Relaxed structures from a DFT study of Fe on Nb's site in Nb2O5 (C2/c)

They can include metastable forms and reference structures, such as a clean host or a free molecule. Learned potentials proposed many of the starting structures, and made any amorphous part.

A periodic cell (FeNb19O50, charge +7, net moment 2 μB), relaxed in DD-RSH-CAM with forces of up to 0.16 eV/Å left:
70
Lattice="6.3972 -7.3394 0.0298 -7.8231 -2.4465 5.3619 -4.9713 -7.3394 -5.4214" pbc="T T T"
Nb -0.872 -13.155 -4.244
O -6.475 -8.084 -4.068
Nb -3.595 -10.783 -3.998
O -3.921 -6.952 -3.553
O -1.383 -15.087 -3.548
O -1.675 -10.085 -3.304
O 2.095 -11.784 -2.765
O -4.26 -9.526 -2.762
O -0.691 -12.478 -2.622
O -7.185 -10.149 -2.56
O -0.893 -7.514 -2.597
O -3.7 -7.034 -2.404
O -3.185 -11.854 -2.164
O 3.257 -9.471 -1.953
Nb -4.047 -13.417 -1.587
O -5.896 -12.993 -1.516
Nb 2.28 -6.185 -1.45
Nb -1.195 -5.844 -1.48
Nb -1.386 -10.988 -1.381
Nb -7.97 -8.712 -1.34
O 0.502 -5.334 -1.328
O 0.366 -10.371 -1.191
Nb 2.137 -11.068 -1.114
O -6.202 -8.206 -1.099
Nb -4.525 -9.09 -0.998
O -2.458 -14.427 -0.779
O -8.743 -12.088 -0.832
O 4.026 -6.896 -0.803
O -2.499 -9.548 -0.683
O -2.345 -4.469 -0.694
O -4.627 -15.189 -0.521
O -5.015 -10.559 -0.159
O 1.575 -7.605 -0.231
O -4.82 -5.262 -0.147
O -1.526 -7.008 -0.039
O -7.469 -14.561 0.094
O -1.605 -12.041 0.079
O -8.492 -9.732 0.079
O 1.649 -2.272 0.087
O -1.543 -1.721 0.394
O -4.014 -7.84 0.528
O 2.538 -5.062 0.626
O -4.091 -12.893 0.723
O -3.888 -2.808 0.654
Fe -4.86 -14.621 1.142
Nb -2.055 -8.425 1.051
O -0.341 -9.236 1.186
Nb 1.387 -8.641 1.221
O -0.328 -4.171 1.195
O -6.666 -6.839 1.33
Nb -8.38 -6.081 1.342
Nb -8.422 -11.121 1.439
Nb -4.884 -6.298 1.354
Nb -2.176 -3.759 1.354
O -6.716 -11.75 1.544
Nb -4.883 -11.275 1.664
O -3.172 -10.201 2.014
O -3.086 -5.298 1.981
O -9.455 -7.551 2.052
O 1.077 -7.05 2.345
O -5.657 -9.549 2.409
O -5.629 -4.704 2.462
O -2.164 -7.657 2.655
O -8.449 -5.114 2.834
O -4.662 -2.144 3.146
O -4.561 -7.062 3.261
Nb -2.675 -10.77 3.795
Nb -2.72 -6.188 3.934
Nb -5.481 -3.738 3.876
O -0.944 -10.321 3.983

A periodic cell (FeNb19O50, charge +7, net moment 2 μB), relaxed in DD-RSH-CAM with forces of up to 0.12 eV/Å left:
70
Lattice="6.3972 -7.3394 0.0298 -7.8231 -2.4465 5.3619 -4.9713 -7.3394 -5.4214" pbc="T T T"
Nb -0.878 -13.152 -4.24
O -6.483 -8.078 -4.054
Nb -3.618 -10.802 -4
O -1.393 -15.088 -3.538
O -3.848 -7.022 -3.549
O -1.681 -10.066 -3.31
O 2.037 -11.879 -2.78
O -4.282 -9.542 -2.762
O -0.706 -12.475 -2.616
O -7.207 -10.147 -2.566
O -0.87 -7.501 -2.581
O -3.661 -7.086 -2.394
O -3.191 -11.859 -2.155
O 3.24 -9.503 -1.97
Nb -4.075 -13.436 -1.615
O -5.908 -12.962 -1.535
Nb -1.387 -10.97 -1.408
Nb 2.292 -6.181 -1.444
Nb -1.168 -5.858 -1.441
Nb -7.997 -8.7 -1.334
O 0.524 -5.324 -1.297
Nb 2.126 -11.098 -1.177
O 0.359 -10.354 -1.239
O -6.225 -8.219 -1.088
Nb -4.535 -9.094 -1.004
O -2.487 -14.424 -0.767
O -8.758 -12.071 -0.838
O 4.026 -6.901 -0.789
O -2.509 -9.549 -0.684
O -2.356 -4.493 -0.722
O -4.782 -15.139 -0.555
O -5.027 -10.563 -0.17
O 1.576 -7.62 -0.247
O -4.841 -5.252 -0.144
O -1.491 -7.012 -0.011
O -7.539 -14.529 0.072
O -1.524 -12.013 0.092
O -8.542 -9.729 0.081
O 1.628 -2.296 0.078
O -1.551 -1.713 0.405
O -4.005 -7.837 0.519
O 2.52 -5.078 0.64
O -3.896 -2.823 0.639
O -4.01 -12.835 0.761
Nb -2.057 -8.439 1.069
Fe -4.643 -14.612 1.219
O -0.344 -9.254 1.176
Nb 1.385 -8.658 1.204
O -0.349 -4.169 1.177
O -6.651 -6.851 1.339
Nb -4.871 -6.296 1.347
Nb -8.322 -6.01 1.335
Nb -2.205 -3.747 1.349
Nb -8.417 -11.107 1.443
O -6.712 -11.738 1.529
Nb -4.873 -11.249 1.661
O -3.162 -10.198 2.03
O -9.392 -7.55 2.048
O -3.099 -5.295 1.974
O 1.074 -7.049 2.314
O -5.646 -9.535 2.406
O -5.638 -4.706 2.47
O -2.159 -7.655 2.657
O -8.429 -5.112 2.869
O -4.678 -2.135 3.142
O -4.558 -7.059 3.263
Nb -2.666 -10.774 3.819
Nb -2.731 -6.173 3.927
Nb -5.476 -3.742 3.887
O -0.948 -10.318 4.002

A periodic cell (FeNb19O50, charge +5), relaxed in DD-RSH-CAM with forces of up to 0.26 eV/Å left:
70
Lattice="6.3972 -7.3394 0.0298 -7.8231 -2.4465 5.3619 -4.9713 -7.3394 -5.4214" pbc="T T T"
Nb -3.437 -10.999 -4.115
Nb -0.804 -13.675 -3.957
O -5.407 -6.848 -3.811
O -1.663 -10.124 -3.369
O -1.75 -15.1 -3.256
Fe -3.924 -6.123 -3.253
O -4.194 -9.566 -2.85
O 2.027 -11.908 -2.722
O -0.789 -12.482 -2.621
O -7.144 -10.102 -2.64
O -0.804 -7.613 -2.621
O -3.253 -11.892 -2.168
O 3.215 -9.464 -1.968
O -3.367 -7.033 -1.899
Nb -4.158 -13.298 -1.459
O -6.042 -12.836 -1.499
Nb -1.329 -10.933 -1.439
Nb -7.906 -8.622 -1.367
Nb -1.355 -6.123 -1.356
O 0.418 -5.501 -1.35
O 0.384 -10.303 -1.27
Nb -4.288 -8.715 -1.316
O -6.127 -8.103 -1.262
Nb 2.235 -6.077 -1.336
Nb 2.225 -10.909 -1.183
O -8.772 -12.005 -0.777
O -2.587 -14.432 -0.711
O -2.463 -9.514 -0.729
O -2.397 -4.564 -0.744
O 4.095 -6.928 -0.612
O -4.932 -5.21 -0.171
O -4.94 -10.182 -0.119
O -7.263 -14.542 0.05
O -1.521 -12.005 0.041
O 1.579 -7.542 -0.03
O 1.606 -2.446 -0.02
O -8.125 -9.684 0.092
O -1.447 -7.107 0.097
O -1.386 -2.099 0.095
O -6.109 -14.675 0.181
O -4.042 -12.7 0.578
O -3.955 -7.763 0.644
O 2.636 -5.122 0.627
O -3.916 -2.776 0.636
O -10.405 -8.563 1.049
O -6.833 -6.891 1.188
Nb -5.067 -6.301 1.203
Nb -8.542 -6.057 1.151
O -0.246 -4.274 1.231
Nb -1.999 -3.541 1.204
Nb -8.35 -11.134 1.345
O -0.367 -9.248 1.277
Nb -2.154 -8.596 1.276
Nb -4.852 -11.09 1.399
Nb 1.374 -8.59 1.38
O -6.661 -11.772 1.451
O -9.667 -7.778 1.932
O -3.086 -5.193 1.855
O -3.139 -10.168 1.989
O -5.677 -4.765 2.412
O -5.584 -9.571 2.603
O 0.74 -7.149 2.631
O -8.609 -5.201 2.693
O -2.166 -7.642 2.776
O -4.597 -7.003 3.27
O -4.687 -2.228 3.312
Nb -2.859 -5.868 3.526
Nb -5.656 -3.773 3.832
O -1.025 -10.389 3.92
Nb -2.807 -10.92 3.958

A periodic cell (FeNb19O50, charge +5, net moment 2 μB), relaxed in DD-RSH-CAM with forces of up to 0.45 eV/Å left:
70
Lattice="6.3972 -7.3394 0.0298 -7.8231 -2.4465 5.3619 -4.9713 -7.3394 -5.4214" pbc="T T T"
Nb -3.486 -10.968 -4.116
O 0.746 -14.289 -4.025
Nb -0.978 -13.682 -4.01
O -1.644 -10.121 -3.392
O -1.813 -15.136 -3.223
Fe -4.173 -6.321 -3.239
O -4.176 -9.543 -2.847
O -0.784 -12.498 -2.652
O 2.097 -11.906 -2.723
O -7.13 -10.095 -2.609
O -0.82 -7.618 -2.648
O -3.247 -11.894 -2.189
O 3.247 -9.471 -1.976
O -3.293 -7.112 -1.831
Nb -4.127 -13.3 -1.457
O -6.026 -12.855 -1.469
Nb -1.269 -10.903 -1.515
Nb -7.863 -8.598 -1.356
Nb 2.197 -6.082 -1.379
O 0.371 -5.544 -1.378
O 0.418 -10.293 -1.3
Nb -4.227 -8.762 -1.257
O -6.079 -8.097 -1.255
Nb -1.397 -6.188 -1.299
Nb 2.275 -10.966 -1.226
O -8.766 -11.994 -0.786
O -2.508 -14.385 -0.725
O -2.416 -9.531 -0.714
O 4.006 -6.946 -0.672
O -2.383 -4.589 -0.728
O -4.902 -5.224 -0.183
O -4.913 -10.217 -0.11
O -1.424 -11.948 0.023
O 1.571 -7.536 -0.009
O 1.602 -2.414 -0.017
O -7.43 -14.416 0.135
O -8.151 -9.658 0.105
O -1.392 -2.109 0.102
O -6.271 -14.601 0.199
O -1.4 -7.121 0.178
O -3.982 -12.705 0.593
O 2.561 -5.104 0.59
O -3.921 -7.783 0.678
O -3.903 -2.775 0.668
O -10.347 -8.329 1.067
Nb -8.437 -5.94 1.114
O -6.787 -6.902 1.197
Nb -5.031 -6.304 1.211
O -0.264 -4.265 1.227
Nb -2.027 -3.514 1.223
Nb -8.33 -11.134 1.317
O -0.363 -9.287 1.312
Nb -2.137 -8.621 1.333
O -6.645 -11.785 1.437
Nb -4.839 -11.127 1.419
Nb 1.378 -8.622 1.38
O -9.563 -7.73 1.864
O -3.075 -5.204 1.871
O -3.144 -10.172 2.007
O -5.664 -4.751 2.38
O -5.613 -9.584 2.567
O 0.736 -7.161 2.658
O -8.563 -5.157 2.692
O -2.157 -7.66 2.824
O -4.604 -6.999 3.267
O -4.692 -2.23 3.342
Nb -2.845 -5.873 3.54
Nb -5.659 -3.767 3.817
O -1.025 -10.37 3.932
Nb -2.805 -10.904 3.976

A periodic cell (FeNb19O50, charge +4, net moment 5 μB), relaxed in DD-RSH-CAM with forces of up to 0.18 eV/Å left:
70
Lattice="6.3972 -7.3394 0.0298 -7.8231 -2.4465 5.3619 -4.9713 -7.3394 -5.4214" pbc="T T T"
Nb -0.977 -13.381 -4.073
Nb -3.542 -10.877 -4.04
O -5.463 -6.863 -4.011
Fe -3.747 -6.101 -3.508
O -1.676 -10.084 -3.362
O -1.76 -14.975 -3.316
O 2.049 -11.75 -2.871
O -4.2 -9.485 -2.825
O -0.891 -7.487 -2.761
O -0.744 -12.457 -2.585
O -7.128 -10.048 -2.612
O -3.235 -11.842 -2.086
O 3.176 -9.51 -1.99
O -3.32 -7.014 -1.912
Nb -4.135 -13.267 -1.376
Nb -1.365 -10.856 -1.427
Nb -7.861 -8.56 -1.441
O -6.071 -7.958 -1.357
Nb 2.184 -6.121 -1.381
O -5.998 -12.936 -1.299
O 0.415 -10.31 -1.297
Nb -4.28 -8.57 -1.279
Nb -1.388 -6.137 -1.33
O 0.371 -5.519 -1.34
Nb 2.222 -10.824 -1.018
O -2.538 -14.378 -0.67
O -8.831 -11.904 -0.67
O -2.425 -9.464 -0.711
O 3.945 -7.037 -0.672
O -2.438 -4.59 -0.711
O -4.895 -5.19 -0.177
O -4.827 -15.694 -0.089
O -4.921 -10.124 -0.144
O 1.495 -7.569 -0.068
O 1.521 -2.504 -0.052
O -1.472 -11.94 0.049
O -8.008 -9.569 0.045
O -7.814 -14.49 0.082
O -1.44 -7.126 0.138
O -1.456 -2.236 0.1
O -10.76 -9.495 0.285
O -3.998 -12.659 0.612
O -3.938 -7.728 0.663
O 2.427 -5.138 0.696
O -3.949 -2.758 0.681
Nb -8.354 -11.097 1.246
Nb -8.398 -6.018 1.165
Nb -2.131 -8.596 1.339
O -6.705 -6.789 1.282
Nb -4.881 -6.174 1.306
O -6.684 -11.7 1.41
Nb -4.824 -11.054 1.356
O -0.352 -9.235 1.351
O -0.301 -4.309 1.367
Nb -2.083 -3.725 1.36
Nb 1.365 -8.467 1.452
O -3.173 -10.155 1.987
O -3.131 -5.226 1.999
O -9.654 -7.585 2.06
O -5.651 -9.565 2.534
O -5.652 -4.672 2.456
O 0.734 -7.066 2.635
O -8.606 -5.172 2.696
O -2.175 -7.622 2.807
O -4.649 -2.156 3.287
O -4.64 -7.025 3.353
O -1.073 -10.431 3.929
Nb -5.66 -3.681 3.882
Nb -2.857 -11.001 4.044
Nb -2.852 -6.142 4.04

A periodic cell (FeNb19O50, charge +3, net moment 2 μB), relaxed in DD-RSH-CAM with forces of up to 0.60 eV/Å left:
70
Lattice="6.3972 -7.3394 0.0298 -7.8231 -2.4465 5.3619 -4.9713 -7.3394 -5.4214" pbc="T T T"
Nb -0.926 -13.382 -4.063
O -5.33 -6.728 -4.072
Nb -3.545 -10.895 -4.036
O -1.65 -10.099 -3.366
O -1.708 -14.989 -3.326
Fe -3.672 -5.95 -3.297
O -4.196 -9.482 -2.828
O 1.992 -11.746 -2.729
O -0.811 -7.592 -2.66
O -0.758 -12.475 -2.562
O -7.151 -10.067 -2.589
O -3.233 -11.806 -2.121
O 3.218 -9.439 -1.954
O -3.309 -7.044 -1.882
Nb -4.106 -13.259 -1.431
Nb -7.869 -8.602 -1.402
Nb -1.345 -6.102 -1.363
Nb 2.228 -6.134 -1.384
O -5.975 -12.917 -1.34
Nb -1.345 -10.951 -1.322
Nb -4.257 -8.634 -1.253
O -6.075 -8.031 -1.283
O 0.401 -5.493 -1.346
Nb 2.214 -10.893 -1.174
O 0.386 -10.298 -1.159
O -2.573 -14.423 -0.701
O -8.808 -11.944 -0.716
O -2.444 -9.487 -0.671
O 3.967 -7.017 -0.671
O -2.423 -4.57 -0.673
O -5.213 -15.298 -0.487
O -4.917 -10.178 -0.14
O 1.516 -7.58 -0.089
O -4.885 -5.205 -0.133
O -11.023 -8.861 -0.034
O 1.574 -2.45 -0.011
O -7.792 -14.493 0.066
O -1.535 -12.041 0.059
O -8.147 -9.607 0.082
O -1.439 -7.112 0.106
O -1.414 -2.184 0.125
O -3.998 -12.7 0.62
O -3.947 -7.754 0.67
O 2.454 -5.146 0.705
O -3.899 -2.755 0.718
Nb -8.332 -11.16 1.329
Nb -2.098 -8.589 1.306
O -6.774 -6.831 1.267
Nb -8.574 -6.227 1.306
Nb -4.962 -6.245 1.286
O -0.304 -4.26 1.334
O -6.633 -11.728 1.447
Nb -4.785 -11.083 1.385
O -0.323 -9.213 1.365
Nb 1.446 -8.543 1.389
Nb -2.153 -3.73 1.351
O -3.137 -10.154 1.972
O -9.65 -7.686 2.05
O -3.13 -5.235 2.022
O -5.703 -4.718 2.411
O -5.625 -9.548 2.518
O 0.801 -7.059 2.608
O -8.595 -5.186 2.726
O -2.171 -7.623 2.792
O -4.648 -7.024 3.344
O -4.667 -2.186 3.303
Nb -5.628 -3.761 3.837
O -7.405 -3.107 3.911
Nb -2.825 -6.132 4.009
Nb -2.829 -11.003 4.054

A periodic cell (FeNb19O50, charge +1, net moment 4 μB), relaxed in DD-RSH-CAM with forces of up to 0.31 eV/Å left:
70
Lattice="6.3972 -7.3394 0.0298 -7.8231 -2.4465 5.3619 -4.9713 -7.3394 -5.4214" pbc="T T T"
Nb -0.603 -13.507 -4.065
Nb -3.504 -11.043 -4.075
O -5.209 -6.686 -3.977
Fe -3.53 -6.021 -3.766
O -1.696 -15.005 -3.368
O -1.723 -10.094 -3.398
O 2.183 -11.96 -2.795
O -4.214 -9.522 -2.824
O -0.755 -12.462 -2.634
O -7.171 -10.06 -2.633
O -0.756 -7.597 -2.623
O -3.258 -11.9 -2.075
O -3.292 -6.957 -2.071
O 3.176 -9.465 -1.99
Nb -4.193 -13.373 -1.362
Nb -1.412 -10.978 -1.392
Nb -7.848 -8.556 -1.426
Nb -4.228 -8.528 -1.377
Nb -1.43 -6.091 -1.405
O 0.364 -5.489 -1.372
O -6.028 -12.88 -1.344
Nb 2.184 -10.973 -1.304
O 0.369 -10.374 -1.329
O -6.065 -7.977 -1.347
Nb 2.175 -6.081 -1.309
O -2.511 -14.394 -0.691
O -8.846 -11.904 -0.716
O -2.453 -9.467 -0.726
O -2.44 -4.569 -0.702
O 3.988 -7.016 -0.633
O -4.924 -10.056 -0.13
O 1.491 -7.576 -0.078
O -4.919 -5.164 -0.134
O 1.492 -2.614 -0.072
O -1.493 -7.098 0.048
O -5.049 -14.964 0.063
O -7.87 -14.434 0.053
O -1.509 -12.008 0.052
O -7.987 -9.553 0.066
O -1.456 -2.195 0.098
O -3.967 -12.578 0.644
O -3.957 -7.675 0.642
O -3.943 -2.768 0.649
O -10.473 -9.94 0.674
O 2.437 -5.188 0.671
Nb -8.458 -11.077 1.299
Nb -4.892 -11.009 1.346
O -0.34 -9.177 1.325
Nb -2.14 -8.588 1.301
O -6.779 -6.765 1.282
Nb -8.575 -6.17 1.267
Nb -4.957 -6.174 1.313
O -0.342 -4.293 1.334
Nb -2.15 -3.717 1.316
O -6.715 -11.67 1.359
Nb 1.465 -8.574 1.378
O -3.146 -10.119 1.98
O -9.65 -7.709 1.968
O -3.162 -5.221 1.997
O -5.672 -4.653 2.516
O -5.612 -9.542 2.596
O 0.761 -7.112 2.649
O -8.606 -5.185 2.726
O -2.189 -7.588 2.757
O -4.664 -7.013 3.347
O -4.681 -2.144 3.351
Nb -2.874 -10.995 4.022
O -1.081 -10.403 3.98
Nb -2.877 -6.095 4.007
Nb -5.686 -3.673 3.965

A periodic cell (FeNb19O50, charge +1, net moment 4 μB), relaxed in DD-RSH-CAM with forces of up to 0.20 eV/Å left:
70
Lattice="6.3972 -7.3394 0.0298 -7.8231 -2.4465 5.3619 -4.9713 -7.3394 -5.4214" pbc="T T T"
Nb -0.654 -13.513 -4.07
Nb -3.495 -11.018 -4.076
O 1.041 -14.066 -4.015
Fe -3.563 -6.05 -3.777
O -1.734 -10.084 -3.412
O -1.718 -15.039 -3.312
O 2.138 -11.875 -2.777
O -4.226 -9.518 -2.829
O -0.778 -12.458 -2.608
O -7.117 -10.143 -2.619
O -0.748 -7.592 -2.624
O -3.271 -11.87 -2.072
O 3.186 -9.441 -1.971
O -3.251 -7.008 -2.044
Nb -7.707 -8.738 -1.551
Nb -4.327 -13.307 -1.404
O -6.104 -12.786 -1.411
Nb -1.419 -11.012 -1.4
Nb -4.172 -8.553 -1.357
Nb -1.419 -6.109 -1.409
Nb 2.141 -10.938 -1.3
O 0.338 -10.333 -1.312
O -6.033 -7.975 -1.337
Nb 2.155 -6.095 -1.304
O 0.357 -5.483 -1.345
O -2.444 -14.343 -0.707
O -8.858 -11.921 -0.743
O -2.459 -9.474 -0.711
O -2.435 -4.56 -0.672
O 3.955 -6.997 -0.623
O -4.932 -5.153 -0.151
O -4.686 -14.893 -0.107
O -4.925 -10.075 -0.12
O 1.492 -7.57 -0.052
O 1.47 -2.618 -0.087
O -1.521 -12.036 0.047
O -8.002 -9.554 0.048
O -7.878 -14.413 0.07
O -1.483 -7.096 0.067
O -1.461 -2.184 0.12
O -3.986 -12.608 0.648
O -10.368 -10.096 0.6
O -3.956 -7.675 0.658
O 2.41 -5.168 0.669
O -3.946 -2.757 0.692
Nb -2.14 -3.809 1.225
O -6.715 -11.658 1.344
Nb -8.469 -11.062 1.285
O -0.353 -9.189 1.345
Nb -2.146 -8.584 1.318
O -6.774 -6.76 1.304
Nb -4.977 -6.171 1.295
O -0.354 -4.32 1.326
Nb -4.899 -11.022 1.363
Nb 1.451 -8.588 1.402
Nb -8.568 -6.14 1.361
O -3.159 -10.113 1.994
O -9.538 -7.63 2.029
O -3.159 -5.236 1.955
O -5.656 -4.665 2.515
O -5.636 -9.544 2.6
O 0.72 -7.087 2.65
O -2.186 -7.596 2.781
O -8.561 -5.116 2.788
O -4.674 -7.019 3.346
O -4.693 -2.142 3.346
O -1.077 -10.355 4.013
Nb -2.945 -6.114 4.012
Nb -5.7 -3.662 3.962
Nb -2.878 -10.97 4.057

A periodic cell (FeNb19O50, net moment 3 μB), relaxed in DD-RSH-CAM with forces of up to 0.14 eV/Å left:
70
Lattice="6.3972 -7.3394 0.0298 -7.8231 -2.4465 5.3619 -4.9713 -7.3394 -5.4214" pbc="T T T"
Nb -0.636 -13.511 -4.085
Nb -3.513 -11.02 -4.109
O -5.336 -6.766 -4.056
Fe -3.495 -6.33 -3.677
O -1.731 -14.989 -3.374
O -1.745 -10.086 -3.407
O 2.193 -11.983 -2.788
O -4.226 -9.506 -2.823
O -0.759 -12.454 -2.627
O -7.164 -10.03 -2.629
O -0.769 -7.578 -2.591
O -3.242 -11.822 -2.115
O 3.154 -9.467 -2.032
O -3.239 -7.053 -1.935
Nb -4.175 -13.267 -1.449
O -6.021 -12.84 -1.364
Nb -1.377 -10.977 -1.407
Nb -7.816 -8.548 -1.444
Nb 2.196 -11.016 -1.335
O 0.389 -10.366 -1.326
Nb -4.235 -8.612 -1.306
O -6.048 -7.934 -1.349
Nb -1.397 -6.091 -1.341
Nb 2.188 -6.082 -1.306
O 0.385 -5.472 -1.332
O -8.833 -11.91 -0.752
O -2.611 -14.395 -0.681
O -2.433 -9.468 -0.696
O 3.967 -7.006 -0.652
O -2.428 -4.565 -0.681
O -4.88 -14.946 -0.145
O -4.92 -10.082 -0.108
O 1.488 -7.582 -0.09
O -4.912 -5.156 -0.115
O 1.452 -2.681 -0.143
O -7.844 -14.425 0.044
O -1.536 -12.019 0.016
O -7.863 -9.506 0.037
O -1.451 -7.072 0.117
O -1.475 -2.19 0.064
O -4.036 -12.648 0.628
O -10.317 -10.143 0.608
O -3.954 -7.671 0.699
O 2.423 -5.178 0.654
O -3.941 -2.757 0.675
O -6.783 -11.617 1.284
Nb -8.663 -10.972 1.268
O -0.347 -9.178 1.345
Nb -2.17 -8.609 1.336
O -6.78 -6.74 1.288
Nb -8.612 -6.187 1.297
Nb -4.981 -6.152 1.347
O -0.36 -4.274 1.346
Nb -2.167 -3.698 1.314
Nb -5.032 -11.072 1.38
Nb 1.455 -8.58 1.374
O -3.145 -10.113 2.005
O -9.543 -7.676 2.002
O -3.135 -5.212 2
O -5.633 -9.546 2.589
O 0.749 -7.05 2.603
O -5.625 -4.641 2.573
O -8.605 -5.141 2.728
O -2.171 -7.599 2.796
O -4.656 -7.015 3.35
O -4.686 -2.104 3.348
Nb -2.857 -10.977 3.996
O -1.07 -10.355 4.021
Nb -2.87 -6.08 4.004
Nb -5.661 -3.622 4.033

A periodic cell (FeNb19O50, charge -2, net moment 5 μB), relaxed in DD-RSH-CAM with forces of up to 0.14 eV/Å left:
70
Lattice="6.3972 -7.3394 0.0298 -7.8231 -2.4465 5.3619 -4.9713 -7.3394 -5.4214" pbc="T T T"
Nb -0.623 -13.526 -4.089
O -5.335 -6.781 -4.072
Nb -3.526 -11.088 -4.025
Fe -3.488 -6.137 -3.945
O -1.715 -15.023 -3.391
O -1.739 -10.101 -3.406
O 2.178 -11.956 -2.788
O -4.224 -9.531 -2.806
O -0.733 -12.491 -2.624
O -7.141 -10.043 -2.645
O -0.765 -7.58 -2.611
O -3.213 -11.895 -2.051
O 3.153 -9.446 -2.013
O -3.235 -7.011 -2.036
O -6.068 -12.791 -1.395
Nb -1.51 -11.055 -1.413
O 0.331 -10.394 -1.378
Nb -7.824 -8.521 -1.412
Nb -4.216 -8.529 -1.359
O -6.026 -7.925 -1.373
Nb -1.468 -6.079 -1.388
O 0.355 -5.492 -1.351
Nb 2.111 -10.98 -1.346
Nb 2.151 -6.077 -1.304
Nb -4.329 -13.595 -1.235
O -2.382 -14.346 -0.683
O -8.822 -11.924 -0.735
O -2.449 -9.455 -0.694
O 3.961 -7.015 -0.664
O -2.445 -4.569 -0.697
O -4.896 -14.93 -0.183
O -4.922 -10.02 -0.105
O 1.484 -7.604 -0.1
O -4.93 -5.131 -0.108
O 1.473 -2.708 -0.059
O -7.864 -14.433 0.047
O -7.833 -9.522 0.044
O -1.471 -11.968 0.099
O -1.475 -7.074 0.077
O -1.482 -2.191 0.076
O -10.289 -10.158 0.585
O -3.955 -12.547 0.668
O -3.957 -7.637 0.675
O 2.411 -5.22 0.662
O -3.952 -2.76 0.678
O -6.762 -11.618 1.287
Nb -8.634 -11.004 1.273
Nb -4.996 -11.036 1.346
O -0.356 -9.176 1.347
Nb -2.16 -8.6 1.304
O -6.753 -6.733 1.33
Nb -8.576 -6.154 1.296
O -0.375 -4.298 1.333
Nb -2.177 -3.694 1.313
Nb 1.458 -8.559 1.397
Nb -4.966 -6.12 1.365
O -3.148 -10.093 2.006
O -9.51 -7.639 1.984
O -3.154 -5.213 2.001
O -5.636 -9.534 2.59
O 0.781 -7.089 2.592
O -5.619 -4.652 2.625
O -2.179 -7.583 2.762
O -8.58 -5.129 2.753
O -4.67 -7.029 3.354
O -4.659 -2.13 3.365
Nb -2.884 -10.988 4.001
O -1.078 -10.379 4.038
Nb -2.87 -6.082 4.01
Nb -5.679 -3.615 4.1

A periodic cell (FeNb19O50, charge -3, net moment 4 μB), relaxed in DD-RSH-CAM with forces of up to 0.12 eV/Å left:
70
Lattice="6.3972 -7.3394 0.0298 -7.8231 -2.4465 5.3619 -4.9713 -7.3394 -5.4214" pbc="T T T"
Nb -0.647 -13.533 -4.089
Nb -3.533 -11.082 -4.023
O -5.433 -6.861 -4.039
Fe -3.517 -6.157 -3.952
O -1.735 -15.033 -3.377
O -1.731 -10.105 -3.417
O 2.13 -11.896 -2.77
O -4.222 -9.517 -2.812
O -0.739 -12.485 -2.609
O -7.132 -10.042 -2.633
O -0.772 -7.584 -2.614
O -3.21 -11.859 -2.079
O 3.164 -9.429 -2.009
O -3.231 -7.03 -1.947
O -6.073 -12.77 -1.408
Nb -1.495 -11.053 -1.424
O 0.319 -10.359 -1.362
Nb -7.826 -8.52 -1.409
O -6.03 -7.924 -1.359
Nb -1.484 -6.083 -1.391
Nb 2.108 -10.964 -1.333
Nb -4.216 -8.532 -1.347
Nb 2.14 -6.078 -1.31
O 0.35 -5.501 -1.349
Nb -4.331 -13.588 -1.25
O -8.796 -11.948 -0.758
O -2.375 -14.336 -0.684
O -2.451 -9.452 -0.686
O 3.949 -7.014 -0.669
O -2.445 -4.563 -0.693
O -4.891 -14.918 -0.27
O -4.92 -10.028 -0.097
O 1.485 -7.617 -0.113
O -4.93 -5.124 -0.101
O 1.469 -2.711 -0.071
O -7.856 -14.448 0.048
O -7.82 -9.519 0.045
O -1.463 -11.953 0.095
O -1.46 -7.067 0.09
O -1.48 -2.188 0.079
O -10.226 -10.247 0.523
O 2.379 -5.215 0.645
O -3.954 -12.552 0.664
O -3.955 -7.645 0.692
O -3.942 -2.751 0.711
O -6.747 -11.634 1.276
Nb -8.628 -11.015 1.266
Nb -2.159 -8.602 1.295
O -6.745 -6.732 1.327
Nb -8.576 -6.147 1.298
O -0.38 -4.288 1.328
Nb -2.189 -3.688 1.319
Nb -4.992 -11.044 1.355
O -0.358 -9.187 1.35
Nb 1.447 -8.543 1.408
Nb -4.969 -6.119 1.371
O -3.146 -10.093 2.008
O -9.45 -7.611 2.013
O -3.14 -5.219 1.998
O 0.786 -7.067 2.548
O -5.642 -9.536 2.582
O -5.599 -4.667 2.624
O -2.169 -7.592 2.76
O -8.573 -5.11 2.755
O -4.668 -7.037 3.351
O -4.662 -2.127 3.369
Nb -2.882 -10.984 4.005
O -1.073 -10.373 4.033
Nb -2.854 -6.096 4.007
Nb -5.677 -3.618 4.111
